Simulation summary

[r2SCAN0] zinc-blende cadmium telluride: bulk modulus = 42 GPa; vs experiment: bulk modulus 42.4 GPa (zincblende)
[r2SCAN+D3] CdSb-type zinc monoarsenide: computed least direct gap = 1.07 eV
[r2SCAN0] monoclinic lanthanum phosphate, structure relaxed at the r²SCAN level: computed least direct gap = 8.80 eV; vs experiment: band gap 8.7 eV
[LAK] rock-salt silver chloride (Fm-3m): computed least direct gap = 3.66 eV; vs experiment: smallest direct gap 5.1 eV (roughly, at an unstated temperature, from the absorption edge)